C16H28N2S2Zn (C2) was studied in HSE06+D3, where its theoretical electronic band gap equals 3.13 eV.

CuMnO2 (P-1) was studied in HSE06, where its theoretical electronic band gap equals 2.09 eV.

Within HSE12s+SOC, CoAu$_3$In$_4$ (P-3m1) is found to have a theoretical electronic band gap of 0.00 eV.

Y$_4$AlSiNO$_8$ (P2$_1$/c) was studied in HSE06, where its theoretical electronic band gap equals 5.26 eV. As measured, it has a band gap of 4.56 eV (powder, 295 K, diffuse reflectance).

Within HSE06, Pb$_2$Nb$_2$O$_7$ (C2/m) is found to have a theoretical electronic band gap of 3.71 eV.

Within r2SCAN, GeBiTe3 (P-31m) is found to have a theoretical electronic band gap of 0.51 eV.

Within HSE06, In$_2$Al$_4$P$_3$Sb$_3$ (P3m1) is found to have a theoretical electronic band gap of 0.27 eV.

LiLuNiPb (F-43m) was studied in r2SCAN, where its theoretical electronic band gap equals 0.39 eV.

Pb3HgTe4 (P4/mmm) (at 4 GPa) was studied in rMS-RPBEl, where its theoretical electronic band gap equals 0.00 eV.

CsHS (P2$_1$/m) was studied in HISS, where its theoretical electronic band gap equals 4.69 eV.

C$_7$H$_4$NiO$_2$S$_7$ (C2/c) (external pressure of 1 GPa) was studied in DSH, where its theoretical electronic band gap equals 1.05 eV.

Within HSE06@PBE, a 2D slab of SnTe is found to have a theoretical electronic band gap of 0.83 eV.

Within PBEsol, Al$_7$P$_6$Sb (Cm) (external pressure of 0.5 GPa) is found to have a theoretical electronic band gap of 0.45 eV.

Within r²SCANh, AuFeClBr$_3$ (P1) is found to have a theoretical electronic band gap of 2.00 eV.

ReCo2Ge (Fm-3m) (on the lattice of MnCo2Ge) was studied in PBEsol+DMFT, where its theoretical electronic band gap equals 0.00 eV.

Within HSE06+D3, C$_6$F$_{15}$P (R-3) is found to have a theoretical electronic band gap of 6.42 eV.

CdHgZn2Te4 (Cm) was studied in LDA (remark: doubtful: the gap is so narrow that the bands may be crossed or inverted), where its theoretical electronic band gap equals 0.14 eV.

Within PBEsol, CaPd4O8 (R-3m) (-1.5% biaxial strain in the (0001) plane) is found to have a theoretical electronic band gap of 0.00 eV.

Within HSE06, Fe$_7$Pd (Pmmm) is found to have a theoretical electronic band gap of 0.00 eV.

In$_4$Sn$_4$Bi$_3$Sb (P-43m) (external pressure of 0.5 GPa) was studied in HSE06, where its theoretical electronic band gap equals 0.00 eV.

Within r²SCAN+SOC, In3AuAl3Ge2 (P-62m) (+2.4% biaxial strain in the (10-10) plane, other dimensions held) is found to have a theoretical electronic band gap of 0.00 eV.

Within WC, wurtzite AlSb is found to have a theoretical electronic band gap of 1.02 eV. In experiments on AlSb (phase not stated), the band gap is 1.6 eV (indirect, conduction minimum near X).

PtCo$_3$Ni (R3m) (-0.75% [010] uniaxial strain) was studied in HSEsol, where its theoretical electronic band gap equals 0.00 eV.

ScInSi2O7 (Imma) (-2% biaxial strain in the (001) plane) was studied in HSE06, where its theoretical electronic band gap equals 4.72 eV.

SnGeSSe$_3$ (P2$_1$/m) (under biaxial strain of +1.5% in the (100) plane) was studied in B1WC, where its theoretical electronic band gap equals 1.05 eV.

Within HSE06, Zn2Ga2S5 (P63/mmc) is found to have a theoretical electronic band gap of 1.98 eV.

Within PBE0, Cd$_3$Mg$_3$S$_2$Te$_4$ (Pm) is found to have a theoretical electronic band gap of 2.38 eV.

Within CAM-B3LYP, In2Ga4SeS5 (Cm) is found to have a theoretical electronic band gap of 4.64 eV.

Ga$_5$B$_3$N$_7$P (P3m1) was studied in r2SCAN, where its theoretical electronic band gap equals 0.00 eV.

Within DD-r²SCANH, Ta2O5 (C2/m) (-2.4% uniaxial strain along [100]) is found to have a theoretical electronic band gap of 5.67 eV. As measured, unstrained Ta2O5 (phase not stated) has a band gap of 4.0 eV.

TaNb$_3$Co$_4$P$_4$ (Pm) (+4.5% [100]/[001] shear strain) was studied in PBEsol, where its theoretical electronic band gap equals 0.00 eV.

C$_6$Al$_2$Cl$_{10}$N$_2$S$_4$ (P-1) (+2% [001] uniaxial strain) was studied in DD-r²SCANH, where its theoretical electronic band gap equals 2.54 eV.